{"formula": "Au", "sg": "Im-3m", "xc": "EAM (force field)", "atomic volume [Å^3/atom]": 17.3, "expt.": "Au (Fm-3m): volume = 16.88 Å³/atom (293 K, diffraction)"}
{"formula": "rhombohedral Ca4AgAu2Bi", "sg": "R-3m", "xc": "vdW-DF-cx", "atomic volume [Å^3/atom]": 25.2}
{"formula": "rhombohedral MgHfSn2", "sg": "R-3m", "xc": "PBEsol", "atomic volume [Å^3/atom]": 22.3}
{"formula": "AlSe", "sg": "R-3m", "xc": "PET-OMat-S+D3(BJ) (machine-learned potential)", "atomic volume [Å^3/atom]": 24.6}
{"formula": "tetragonal Y4In3GaAl8", "sg": "I4/mmm", "xc": "MACE-MPA-0 (machine-learned potential)", "atomic volume [Å^3/atom]": 20.8}
{"formula": "tetragonal La2PdPtGa4Al8", "sg": "I4/mmm", "xc": "PET-MAD-S 1.6 (machine-learned potential)", "atomic volume [Å^3/atom]": 18.8}
{"formula": "orthorhombic NiB (nickel monoboride)", "sg": "Cmcm", "xc": "r2SCAN", "atomic volume [Å^3/atom]": 7.9, "expt.": "volume = 8.02 Å³/atom (diffraction)"}
{"formula": "CdCl2-type cobalt(II) chloride", "sg": "R-3m", "xc": "r²SCAN+rVV10", "atomic volume [Å^3/atom]": 20.4, "expt.": "volume = 21.09 Å³/atom (diffraction)"}
{"formula": "monoclinic Zr5TaRu8AlGa", "sg": "P2/m", "xc": "PBEsol", "atomic volume [Å^3/atom]": 15.8}
{"formula": "cubic Mn3Ge", "sg": "Fm-3m", "xc": "r²SCAN+rVV10", "remark": "doubtful: the cells may be in different spin or electronic states, so their differences needn't come from the stated change", "atomic volume [Å^3/atom]": 13.8}
{"formula": "monoclinic Sr4CrFeO6", "sg": "C2/m", "xc": "PBEsol", "remark": "not the ground state", "atomic volume [Å^3/atom]": 14.3}
{"formula": "trigonal Ca2NiC2", "sg": "P-3m1", "xc": "PET-OMat-S (machine-learned potential)", "atomic volume [Å^3/atom]": 17.4}
{"formula": "Ag2GeTe3", "sg": "Cc", "xc": "PBEsol", "atomic volume [Å^3/atom]": 30.2}
{"formula": "orthorhombic Hf6Co4Si3Ge3", "sg": "Amm2", "xc": "HSE06", "atomic volume [Å^3/atom]": 15.4}
{"formula": "monoclinic TbH2O2Cl", "sg": "P2_1/m", "xc": "PBEsol", "remark": "not the ground state", "atomic volume [Å^3/atom]": 11.7, "expt.": "volume = 11.88 Å³/atom (140 K, diffraction)"}
{"formula": "orthorhombic In4TeS3", "sg": "Fmm2", "xc": "HSE06", "atomic volume [Å^3/atom]": 28.3}
{"formula": "Pt2SeS", "sg": "P42", "xc": "PET-OMat-S (machine-learned potential)", "atomic volume [Å^3/atom]": 18.9}
{"formula": "monoclinic Ag4Al7", "sg": "C2/m", "xc": "EAM (force field)", "atomic volume [Å^3/atom]": 16.7}
{"formula": "tetragonal Ti4TaRu3Al2", "sg": "P4mm", "xc": "PET-MAD-S 1.6 (machine-learned potential)", "remark": "doubtful: it relaxed to a cell whose proportions differ from the given one's by over 8%", "atomic volume [Å^3/atom]": 15.2}
{"formula": "Cs3RbCd2Sn2Te8", "sg": "P222", "xc": "PBEsol", "atomic volume [Å^3/atom]": 37.2}
{"formula": "La2Pd2SiGe3", "sg": "Amm2", "xc": "PET-OMat-S (machine-learned potential)", "atomic volume [Å^3/atom]": 21.1}
{"formula": "In4GaAs5", "sg": "Cm", "xc": "r2SCAN", "atomic volume [Å^3/atom]": 27.3}
{"formula": "monoclinic HfSnSe2Te2", "sg": "C2/m", "xc": "PBEsol", "atomic volume [Å^3/atom]": 28.0}
{"formula": "tetragonal MnAgAl2", "sg": "P4/mmm", "xc": "PET-OMat-S (machine-learned potential)", "atomic volume [Å^3/atom]": 14.8}
{"formula": "monoclinic Nb3VO8", "sg": "Pm", "xc": "r2SCAN", "atomic volume [Å^3/atom]": 12.5}
{"formula": "tetragonal YIr4Ge6", "sg": "I-42m", "xc": "PBEsol", "atomic volume [Å^3/atom]": 17.6}
{"formula": "tetragonal Zr2CuAuIn2", "sg": "P-4m2", "xc": "PBEsol", "atomic volume [Å^3/atom]": 20.7}
{"formula": "Ca2BiSbO7", "sg": "Imma", "xc": "PBEsol", "atomic volume [Å^3/atom]": 13.5}
{"formula": "tetragonal CaMgAg4Au", "sg": "I-4m2", "xc": "PBEsol", "atomic volume [Å^3/atom]": 19.1}
{"formula": "BaNiGe", "sg": "Cmce", "xc": "PBEsol", "atomic volume [Å^3/atom]": 24.3, "expt.": "BaNiGe (Pnma): volume = 25.03 Å³/atom (293 K, diffraction)"}
{"formula": "monoclinic Ti2S3Te", "sg": "Pm", "xc": "rev-vdW-DF2", "atomic volume [Å^3/atom]": 21.1}
{"formula": "CuAu-ordered Ga2AsSb", "xc": "PBEsol", "atomic volume [Å^3/atom]": 25.6}